Simulation summary

Crystal & Symmetry & Case & Theory & Remark & Result & observed \\
\hline
rhombohedral potassium niobate & - & substitutional ruthenium on the niobium site (Ru$_\text{Nb}$), 1-in-7 replacement & r2SCAN & - & M$_{tot}$ per cell 3.001 μ_B; highest spin moment of any atom 1.879 μ_B & - \\
Ag6LiInS4 & I222 & - & PET-OMat-S (machine-learned potential) & doubtful: it relaxed to a cell whose proportions differ from the given one's by over 8% & bulk elastic modulus 31 GPa & - \\
ordered Cd$_{0.5}$Zn$_{0.5}$Br$_2$ & C2/m & - & PBE+D3(BJ) & - & electron effective mass m* 0.26 m_0 & - \\
Ca3BN3 & P4/mmm & (110) surface, 12.6 Å film & LDA & - & valence band maximum below the vacuum level 3.08 eV & - \\
ferroelectric orthorhombic zirconia & - & - & HSE06@PBE & - & theoretical widest gap in the density of states around E$_F$ 5.919 eV; theoretical occupied-unoccupied gap 5.919 eV & ZrO2 (P21/c): band gap 5.5 eV \\
Al2 As1 In1 P2 & P3m1 & substitutional oxygen on the phosphorus site (O$_\text{P}$) (next to 1 Al and 3 In), 1-in-8 replacement & PW91 & doubtful: the moment doesn't fit the electron count, so bands are partly filled on this k-mesh & M$_{tot}$ per cell 0.551 μ_B; highest spin moment of any atom 0.049 μ_B & - \\
silicon (Si) & - & (110) face, 9.7-Å-thick slab passivated with hydrogen & SCAN & - & E$_{vac}$ − E$_{CBM}$ 3.59 eV & - \\
Al4 C1 & R$\bar{3}$m & - & PBE & - & enthalpy of formation 0.34 eV atom⁻¹ & - \\